crystal & space group & case & theory & result & experiment \\
\hline
WMo₃Te₄Se₄ & Pm & - & r²SCAN+D3(BJ) & ΔHf -0.5 eV atom⁻¹ & - \\
ScCoBC & Pmm2 & 1 + 1 superlattice & TASK & density of states within about 0.4 eV of the Fermi energy 0.497 states/eV per atom & - \\
ordered Si₀.₅Ge₀.₅S₂ & P3̄m1 & 1:1 superlattice & rVV10 & bulk elastic modulus 43 GPa & - \\
CeS₂ & Fm3̄m & - & GGA-PBEsol & theoretical bandgap energy 0.9 eV & - \\
Co2PtAl3 & P4/mmm & - & GGA-PBEsol & bulk elastic modulus 198 GPa & - \\
3R-TaS₂ & R3m & - & SCAN+rVV10 & mean atomic volume 20 A^3/atom & TaS2 (Fmm2): volume = 35.06 Å³/atom (diffraction) \\
AlWNbTa & P4mm & 1:1 superlattice & PBEsol+DMFT & largest long-lived d-shell local moment in the paramagnetic state 0.104 Bohr magnetons; largest instantaneous d-shell magnetic moment 1.729 Bohr magnetons; quasiparticle mass renormalisation 1.044 & - \\
CaF2-type Al₂Pt & - & - & GGA-PBEsol & ΔHf -0.9 eV atom⁻¹ & formation enthalpy = -252 kJ/mol (quoted from the de Boer and Pretorius compilations) \\